When hexagonal titanium molybdenum nitride TiMoN2 (P-6m2, hexagonal) is calculated with DFT-PBEsol, the lowest q = 0 optical phonon frequency ν_opt (minus sign if imaginary) is 246.7 1/cm. We ran DFT-PBEsol on monoclinic CaMg2C3N6 (C2/m, monoclinic) (remark: doubtful) and found that its conduction-band effective mass is 0.89 mₑ. When α-quartz SiO2 (P3121) (-1.2% biaxial strain in the (0001) plane) is calculated with DFT-PBE, the cell volume per atom is 12.7 Å³/atom. Experiment gives unstrained SiO2 (P3221) a volume of 12.58 Å³/atom (298 K, diffraction). We ran vdW-DF on orthorhombic zirconium scandium cobalt silicide ZrScCo4Si4 (Cmmm, orthorhombic) and found that its mean density of states in a window of roughly ±0.4 eV centred on EF is 0.653 states/eV per atom.